{"formula": "AgGaTe2", "sg": "I-42d", "xc": "BEEF-vdW", "cell parameter a [Å]": 6.502, "unit cell dimension c [Å]": 12.361, "experiment": "a = 6.29, c = 11.95 Å (experiment)"}
{"formula": "filled skutterudite CeRu₄P₁₂", "xc": "AM05", "volume [Å^3/atom]": 15.0}
{"formula": "monoclinic Tl₂Hg₃Se₄", "sg": "C2/c, no. 15", "case": "on the r2SCAN+rVV10 structure", "xc": "G0W0@r2SCAN", "theoretical Eg [eV]": 1.97, "experiment": "optical gap 1.57 eV (at an unstated temperature)"}
{"formula": "rocksalt YSb", "xc": "HSE06+D3", "volume [Å^3/atom]": 28.1, "experiment": "volume 29.28 Å³/atom (diffraction)"}
{"formula": "Ti₂SnC MAX phase", "xc": "hybrid DFT (HSE06)", "elastic modulus C33 [GPa]": 287, "elastic modulus C44 [GPa]": 103, "elastic modulus C66 [GPa]": 98.9}
{"formula": "pyrite-type SiP2", "sg": "Pa-3", "xc": "DFT (PBE)", "E_f [eV per atom]": -0.14}
{"formula": "monoclinic Ba₂CuTeO₆", "sg": "C2/m, no. 12", "xc": "r2SCAN0", "theoretical minimum direct energy gap [eV]": 5.01}
{"formula": "α-Li₃N", "xc": "r2SCAN+D3", "volume [Å^3/atom]": 10.6, "experiment": "volume 11.36 Å³/atom (diffraction)"}
{"formula": "tetragonal BaTiO3", "sg": "P4mm", "xc": "r2SCAN+D4", "cell parameter a [Å]": 3.967, "unit cell dimension c [Å]": 4.089, "experiment": "a = 3.994, c = 4.038 Å (tetragonal perovskite, 298 K)"}
{"formula": "orthorhombic SiSe2", "sg": "Ibam", "xc": "RPBE", "remark": "it relaxed far from the starting structure", "cell parameter a [Å]": 7.404, "unit cell dimension b [Å]": 13.010, "unit cell dimension c [Å]": 5.978, "experiment": "a = 5.76, b = 6.03, c = 9.76 Å (diffraction, on the paper's own axes)"}
{"formula": "sulvanite-type Cu₃NbSe₄", "xc": "B3LYP", "theoretical minimum direct energy gap [eV]": 3.13, "experiment": "smallest direct gap 2.45 eV (powder, optical absorption)"}
{"formula": "β-MgMoO₄", "xc": "r2SCAN0", "E_f [eV per atom]": -2.44, "experiment": "formation enthalpy -1400.4 kJ/mol (monoclinic, 298 K)"}
{"formula": "3C-SiC", "xc": "AM05", "remark": "without LO-TO splitting", "highest-frequency Γ mode without LO–TO splitting [1/cm]": 788, "experiment": "highest zone-centre phonon 797.5 cm⁻¹ (3C (zinc blende), 292 K, FTIR reflectance)"}
{"formula": "B1 PbS", "xc": "MS2", "TO phonon frequency at Γ [1/cm]": 63.4, "experiment": "zone-centre TO phonon 67 cm⁻¹ (NaCl type, 77 K)"}
{"formula": "trigonal RbFeMo₂O₈", "sg": "P3̄m1, no. 164", "xc": "RPBE", "cell parameter a [Å]": 5.803, "unit cell dimension c [Å]": 8.376, "experiment": "a = 5.69, c = 7.48 Å"}
{"formula": "barium hexaferrite (BaFe₁₂O₁₉)", "xc": "r2SCAN+rVV10", "volume [Å^3/atom]": 10.7, "experiment": "volume 10.75 Å³/atom (diffraction)"}
{"formula": "B1 MgS", "xc": "PBE+D3", "frequency of the highest optical mode at Γ with LO–TO splitting [1/cm]": 407, "wavenumber of the LO mode at the zone centre [1/cm]": 407, "experiment": "zone-centre LO phonon 430 cm⁻¹ (NaCl type)"}
{"formula": "rhombohedral CsIO₃", "sg": "R3m, no. 160", "xc": "B3LYP", "theoretical minimum direct energy gap [eV]": 4.98, "experiment": "band gap 4.2 eV (powder)"}
{"formula": "zincblende BAs", "case": "on the r2SCAN structure", "xc": "G0W0@PBE", "theoretical Eg [eV]": 1.94, "experiment": "band gap 1.82 eV (cubic (zinc blende), single crystal, 300 K, UV-visible absorption)"}
{"formula": "eta-carbide-type Ti₄Ni₂O", "xc": "r2SCANh", "bulk modulus [GPa]": 178}
{"formula": "CsCl-type ErAu", "xc": "SCAN", "cell parameter a [Å]": 3.501, "experiment": "a = 3.535 Å (diffraction)"}
{"formula": "TiAl3-type TaPd₃", "xc": "PET-OMat (a learned potential that was trained on PBE), at its own relaxed structure and not DFT's", "volume [Å^3/atom]": 15.6, "experiment": "volume 15.01 Å³/atom (diffraction)"}
{"formula": "rocksalt RbI", "sg": "Fm3̄m, no. 225", "xc": "PBE+D3", "cell parameter a [Å]": 7.322, "experiment": "a = 7.326 Å (fcc)"}
{"formula": "lawrencite (FeCl2)", "sg": "R-3m", "xc": "r2SCAN+rVV10", "E_f [eV per atom]": -1.15, "experiment": "formation enthalpy -341 kJ/mol (hexagonal, 298 K)"}
{"formula": "α-Sb₂Te₃", "xc": "r2SCAN+D3", "frequency of the highest optical mode at Γ with LO–TO splitting [1/cm]": 174}
{"formula": "1T-NiTe₂", "sg": "P3̄m1, no. 164", "xc": "optB88-vdW", "longitudinal sound velocity [km/s]": 3.40, "transverse speed of sound [km/s]": 1.82, "Debye temperature (ΘD) [K]": 204}
{"formula": "orthorhombic Ba₂YGaTe₅", "sg": "Cmc2₁, no. 36", "case": "on the r2SCAN+rVV10 structure", "xc": "HSE06 with spin-orbit coupling", "theoretical Eg [eV]": 0.82, "experiment": "band gap 1.08 eV (powder, diffuse reflectance)"}
{"formula": "scheelite-type NaIO4", "sg": "I41/a", "xc": "RPBE", "E_f [eV per atom]": -0.48, "experiment": "formation enthalpy -429.3 kJ/mol (298.15 K)"}
{"formula": "perovskite BaZrS3", "sg": "Pnma", "xc": "PBE+D3", "electronic part of the relative permittivity (εel)": 9.67}
{"formula": "monoclinic CuF₂", "sg": "P2₁/c, no. 14", "xc": "HSE06+D3", "theoretical Eg [eV]": 4.67}
{"formula": "dolerophanite (Cu₂O(SO₄))", "xc": "vdW-DF2", "cell parameter a [Å]": 9.586, "unit cell dimension b [Å]": 6.563, "unit cell dimension c [Å]": 7.867, "angle between the a and c axes [degrees]": 122.73, "experiment": "a = 9.355, b = 6.312, c = 7.628 Å (monoclinic dolerophanite, C2/m setting, x-ray diffraction, on the paper's own axes)"}
{"formula": "rocksalt HfC", "sg": "Fm3̄m, no. 225", "xc": "PBE+D3", "G_iso [GPa]": 190, "tensile modulus (isotropic) [GPa]": 453, "isotropic Poisson ratio ν": 0.190, "elastic modulus C11 [GPa]": 533, "elastic modulus C12 [GPa]": 99.7, "elastic modulus C13 [GPa]": 99.7, "experiment": "shear modulus 179 GPa (ceramic, 298 K, self-bonded sintered compact), Young's modulus 421 GPa (298 K), Poisson's ratio 0.18 (298 K), C11 500 GPa, C12 114 GPa (B1 NaCl, 298 K)"}